Simulation summary

Zn$_3$O$_4$ (space group Fd$\bar{3}$m) by SevenNet-0 (machine-learned potential) (remark: without LO-TO splitting) → highest-frequency Γ mode without LO–TO splitting 560 cm^-1
MgZn6O7 (space group C2/m), +2.4% uniaxial strain along [010] by PBE0@PBE → computed smallest direct gap 3.797 eV
rutile SnO2 (space group P42/mnm), +1% biaxial strain in the (001) plane by HSE06@PBE → computed energy gap 2.65 eV [experiment: unstrained SnO2 (P42/mnm): band gap = 3.59 eV]
Na$_2$PO$_8$I (space group P3) by WC → mean atomic volume 27.9 Å3/atom
NiPtCoFe (space group Pmmm), biaxial ε$_∥$ = +0.8%, (010) plane by revTPSS → net magnetization 1.41 Bohr magnetons per atom [experiment: unstrained Fe0.25Co0.25Ni0.25Pt0.25 (alloy, Fm-3m): saturation moment per atom = 1.456 μB (50 K, isothermal magnetization curve)]
Sb$_2$S$_3$, two-dimensional crystal, strained -1% along both in-plane axes by HSE06 → E$_{vac}$ − E$_{CBM}$ 4.75 eV
wurtzite ZnO (space group P63mc) by PET-MAD-S 1.6 (machine-learned potential) → arithmetic mean of the Voigt and Reuss shear moduli 41.10 GPa, Young's modulus E in the Hill approximation 112.9 GPa, c$_{11}$ 206.8 GPa, c$_{12}$ 129.0 GPa, c$_{13}$ 111.1 GPa, c$_{33}$ 219.4 GPa [experiment: shear modulus = 44.2 GPa (zincite, polycrystal, 298 K, 99% dense, ultrasonic interferometry), Young's modulus = 123.5 GPa (ceramic, pore-free), C11 = 207 GPa (wurtzite, 298 K), C12 = 121.1 GPa (single crystal), C13 = 106.1 GPa (hexagonal), C33 = 209 GPa (hexagonal 6 mm, single crystal, 298 K)]
Te-I, biaxial ε$_∥$ = -2%, (0001) plane by PBE+D4 (remark: without LO-TO splitting) → highest-frequency Γ mode without LO–TO splitting 134 cm^-1 [experiment: unstrained Te (crystalline tellurium, P3121): highest zone-centre phonon = 142 cm⁻¹ (Raman scattering)]
PdPtSe$_2$S$_2$, two-dimensional crystal by PW91 (remark: doubtful) → E$_{vac}$ − E$_{CBM}$ 4.51 eV
CsCl-type RuSi, -2% axial strain in the [110] direction by GGA-PBEsol (remark: doubtful) → DOS near E$_F$ (about ±0.2 eV) 0.126 states/eV per atom
MgSnO2 (space group P4mm) by LDA (remark: doubtful) → directionally averaged hole effective mass (harmonic mean) 2.620 m₀
ordered Al$_{0.75}$In$_{0.25}$N (space group Cm), +1.5% strain along the [010] axis, no transverse cell relaxation by LDA → computed smallest direct gap 2.253 eV
Cr$_2$Tl$_3$SbO$_6$ (space group C2/m) by PBE+U → formation energy -1.59 eV atom⁻¹
CdI2-type HfSe$_2$ by LDA (remark: doubtful: the gap is so narrow that the bands may be crossed or inverted) → computed energy gap 0.02 eV [experiment: band gap = 1.1 eV]
SnF$_4$ (space group I4/mmm), biaxial ε$_∥$ = +0.8%, (001) plane by SCAN → electron band mass 0.57 m₀
Fe7Co4Pt3 (space group P4/mmm) by GGA-PBE → computed energy gap 0.00 eV
cubic BaTiO3 (space group Pm-3m), +1.6% biaxial strain in the (001) plane by GGA-PBE → ΔE vs. the undeformed cell 5.590 meV per atom, average in-plane normal stress (+ tensile, − compressive) 4.605 GPa
ordered Ba$_{0.5}$Sr$_{0.5}$Si$_2$ (space group P2/m) by LDA → mean atomic volume 23.3 Å3/atom
ordered Ge$_{0.25}$Si$_{0.75}$ (space group P$\bar{6}$m2), biaxial ε$_∥$ = -0.75%, (11$\bar{2}$0) plane by PET-OMAD-S (machine-learned potential) (remark: without LO-TO splitting) → highest-frequency Γ mode without LO–TO splitting 493 cm^-1 [experiment: Ge0.25Si0.75 (diamond-type random alloy, Fd-3m): highest zone-centre phonon = 502 cm⁻¹ (film, 300 K, Raman scattering)]
Al$_2$TeO$_6$ (space group P$\bar{4}$2$_1$m) by PBEsol+D3 (remark: doubtful: it includes the strain energy of another functional's geometry) → formation energy -2.11 eV atom⁻¹
Bi$_2$O$_2$Te (space group I4/mmm) by GGA-PBEsol → density 9.680 g/cm3, mean nearest-neighbour distance 2.547 Å, cell length a 3.964 Å, c-axis length 12.61 Å, mean distance d$_{avg}$ of the 20 nearest atoms from the Te site 3.641 Å [experiment: a = 3.98, c = 12.7 Å (tetragonal layered)]
hexagonal Ti$_5$Si$_3$ by GGA-PBEsol → DOS near E$_F$ (about ±0.4 eV) 0.698 states/eV per atom
VZrHf$_2$S$_8$ (space group P$\bar{3}$m1) by LDA → highest spin magnetic moment among all atomic sites 1.068 Bohr magnetons
HfSiO$_4$ (space group I4$_1$md), pressurized to 15 GPa by revTPSS → computed energy gap 3.45 eV [experiment: HfSiO4 (amorphous) at ambient pressure: band gap = 6.0 eV]
SnSiO4 (space group P2) by r²SCAN (remark: doubtful: it includes the strain energy of another functional's geometry) → formation energy -2.25 eV atom⁻¹
In$_3$Mg$_2$As$_3$ (space group P4mm) by PET-OMat-S (machine-learned potential) (remark: doubtful: it relaxed to a cell whose proportions differ from the given one's by over 8%) → formation energy -0.01 eV atom⁻¹
high quartz (SiO$_2$), -1.2% axial strain in the [1$\bar{1}$00] direction by GGA-PBEsol → electron band mass 0.52 m₀ [experiment: SiO2 (amorphous): electron mass = 0.5 m_e (film, tunnelling effective mass, thermally grown thin oxide, Fowler-Nordheim tunnelling)]
Ga$_8$N$_5$As$_3$ (space group P3m1) by rev-vdW-DF2 (remark: doubtful) → c-axis length 32.20 Å
AlMo$_2$Zr$_3$N$_6$ (space group P3m1), +3% axial strain in the [0001] direction by GGA-PBEsol → DOS near E$_F$ (about ±0.4 eV) 0.342 states/eV per atom, ΔE vs. the undeformed cell 16.79 meV per atom, axial stress under uniaxial loading (tensile positive) 16.82 GPa
TiZrPb$_2$O$_6$ (space group P4/mmm) by GGA-PBEsol → computed energy gap 2.15 eV
Pt$_2$Ti$_2$GeSi (space group P$\bar{4}$m2) by GGA-PBEsol (remark: without LO-TO splitting) → highest-frequency Γ mode without LO–TO splitting 340 cm^-1
BiIn (space group Fm$\bar{3}$m) by GGA-PBEsol (remark: without LO-TO splitting) → highest-frequency Γ mode without LO–TO splitting 96 cm^-1